First-principles data

Compound & Space group & Case & expt. & Method & Computed band-gap energy [eV] \\
\hline
Co$_5$Se$_8$ & F$\bar{4}$3m & (001) surface plane, 4.8 Å film & - & hybrid DFT (HSE06) & 0.0 \\
Sc$_5$Pd$_4$Zn & P4/mmm & (110) surface plane, 9.2 Å film & - & hybrid DFT (HSE06) & 0.0 \\
CdPb3Ta4O14 & R-3m & - & - & DFT (PBEsol) & 2.0 \\
NiAgCu$_2$In$_2$ & P3m1 & - & - & hybrid DFT (HSE06) & 0.0 \\
Sc2S3 & Fddd & (001) surface, 16.4 Å film & bulk Sc2S3 (Fddd): band gap 2.53 eV (powder, diffuse reflection spectroscopy) & DFT (LDA) & 1.1 \\
ScTi$_2$Fe$_3$ & P4/mmm & (101) surface plane, 11.2 Å film & - & DFT (PBEsol) & 0.0 \\
V$_2$MoAu & P4/mmm & (110) surface plane, 11.0 Å film & - & HISS & 0.0 \\
Na$_2$HOBr & P2$_1$/m & (010) surface plane, 7.4 Å film & - & DFT (LDA) & 3.5 \\
ScCuSe$_2$ & P3m1 & (11$\bar{2}$0) surface plane, 11.7 Å film & - & DFT (PBEsol) & 1.0 \\
V8Mo & I4/mmm & - & - & hybrid DFT (HSE06) & 0.0 \\
YHfNi$_2$Al$_4$ & Amm2 & (010) surface plane, 4.1 Å film & - & DFT (r2SCAN) & 0.0 \\
Si4AsN3O2 & P1 & - & - & B3LYP & 4.9 \\